DFT results

According to HSE, Ba substituting for K in β-KP2SbSe6 [P21] (1 in 4) has a calculated widest gap in the density of states around E_F of 1.306 eV, a calculated energy separation between the highest filled and lowest empty states of 0.912 eV, a net magnetic moment of the simulation cell (spin only) of 1 μ_B and a maximum spin magnetic moment on a single atom of 0.342 μ_B.
According to HSE, the Hg_{Zn} defect (site 1 of 2) in Mg2CdZn2O5 [Imm2] (1 of 10 replaced) has a calculated widest gap in the density of states around E_F of 2.320 eV and a calculated energy separation between the highest filled and lowest empty states of 2.320 eV.
At the vdW-DF3-opt1 level, Zn8SeTe7 [P3m1] shows a calculated widest gap in the density of states around E_F of 0.612 eV and a calculated energy separation between the highest filled and lowest empty states of 0.612 eV.
According to r2SCANh, SnGe3Te4 [R3m] has a calculated widest gap in the density of states around E_F of 0.477 eV and a calculated energy separation between the highest filled and lowest empty states of 0.477 eV.
According to DSH, Lu2TiO5 [P2_1/m] has a calculated widest gap in the density of states around E_F of 6.492 eV and a calculated energy separation between the highest filled and lowest empty states of 6.492 eV.
At the HSE level, W substituting for V (site 2 of 3) in Ba2V3O9 [P21] (1 in 6) (remark: doubtful: the run may have ended in a false, metastable or unconverged electronic or spin state) shows a calculated widest gap in the density of states around E_F of 1.477 eV, a calculated energy separation between the highest filled and lowest empty states of 0.000 eV and a maximum spin magnetic moment on a single atom of 1.264 μ_B.
At the HSE level, Ce substituting for Th in CaLa2ThN4 [I4/mmm] (1 in 4) shows a calculated widest gap in the density of states around E_F of 1.128 eV and a calculated energy separation between the highest filled and lowest empty states of 1.128 eV.
At the DD-r2SCANH level, the neutral V_{H} defect in Li4RuH6 [R-3c] (44 atoms/cell) shows a calculated widest gap in the density of states around E_F of 2.732 eV, a calculated energy separation between the highest filled and lowest empty states of 2.732 eV, a net magnetic moment of the simulation cell (spin only) of 1 μ_B and a maximum spin magnetic moment on a single atom of 0.186 μ_B.
According to r²SCAN, the Zn_{Cu} defect in chalcopyrite CuBS2 (dopant: Zn, 25%) has a calculated widest gap in the density of states around E_F of 1.761 eV and a calculated energy separation between the highest filled and lowest empty states of 0.000 eV. As measured, CuBS2 (I-42d) has an optical gap of 3.61 eV (at an unstated temperature, by diffuse reflectance, on a powder).
At the DD-RSH-CAM level, the Pt_{W} defect in 2H-tungsten diselenide (1 of 8 replaced) shows a calculated widest gap in the density of states around E_F of 0.697 eV and a calculated energy separation between the highest filled and lowest empty states of 0.697 eV. In the lab, undoped WSe2 (P63/mmc) shows a band gap of 1.16 eV (single crystal, indirect, photocurrent spectroscopy).
At the LDA level, the As_{Se} defect (site 2 of 3) in Na2GeSe3 [P2_1/c] (1 of 24 replaced) (remark: doubtful) shows a calculated widest gap in the density of states around E_F of 0.925 eV. In experiments on undoped Na2GeSe3 (P21/c), the band gap is 2.6 eV (absorption edge in optical transmission).
At the r²SCAN level, Ca2ZnO3 [Immm] shows a calculated widest gap in the density of states around E_F of 3.457 eV and a calculated energy separation between the highest filled and lowest empty states of 3.457 eV.
At the GGA-PBEsol level, the Na_{Gd} defect in hexagonal gadolinium oxide (dopant: Na, 16.7%) shows a calculated widest gap in the density of states around E_F of 2.806 eV and a calculated energy separation between the highest filled and lowest empty states of 0.000 eV. Experiment gives undoped Gd2O3 (cubic, Ia-3) a band gap of 5.4 eV.
According to CAM-B3LYP+SOC, the neutral Si_{Sn} defect in SnGe10Si [P3m1] (48 atoms/cell) has a calculated widest gap in the density of states around E_F of 2.409 eV and a calculated energy separation between the highest filled and lowest empty states of 2.409 eV.
At the GW (G0W0@r2SCAN) level, cadmium gallate [Ama2] shows a calculated widest gap in the density of states around E_F of 2.294 eV and a calculated energy separation between the highest filled and lowest empty states of 2.294 eV. Experiment gives CdGa2O4 (Fd-3m) a band gap of 3.5 eV (powder, diffuse reflectance).
At the HSE level, the neutral Al_{Ga} defect in GaAlBAs3 [Imm2] (54 atoms/cell) shows a calculated widest gap in the density of states around E_F of 1.591 eV and a calculated energy separation between the highest filled and lowest empty states of 1.591 eV.